HSE06@PBE gives hexagonal CdS (P6$_3$/mmc, No. 194) a computed band gap of 1.65 eV. Measurements on CdS (phase not stated) find a band gap of 2.4 eV (bulk crystal).

PW91 predicts that trigonal AlGa$_2$N$_3$ (P3m1, No. 156) (P3m1-ordered, unlike-pair fraction 17%) has a computed band gap of 2.40 eV. When AlGa2N3 (alloy, P63mc) is measured, the band gap is 4.09 eV (film, photoluminescence peak).

r²SCAN gives cubic perovskite RuSrO$_3$ (remark: not the ground state; doubtful) a net magnetic moment of 0.46 μB/atom. When RuSrO3 (orthorhombic distorted perovskite (GdFeO3 type), Pnma) is measured, the saturation moment per atom is 0.28 μB (high-field magnetization).

MACE-MPA-0 (machine-learned potential) predicts that trigonal TiMnAsP (P3m1, No. 156) has a volume of 15.5 Å³/atom.

PBE predicts that monoclinic ordered Sn$_{0.5}$Ge$_{0.5}$ (C2/m, No. 12) has a density of states within about 0.2 eV of the Fermi level of 0.465 states/eV per atom.

PET-OMat-S (machine-learned potential) predicts that La3InB (Pm-3m) has a volume of 30.3 Å³/atom.

vdW-DF-cx gives tetragonal Pt$_6$CoMn (P4mm, No. 99) a net magnetic moment of 0.00 μB/atom.

HSE06 predicts that a sheet of CdMg3O4 has a computed smallest direct gap of 3.875 eV.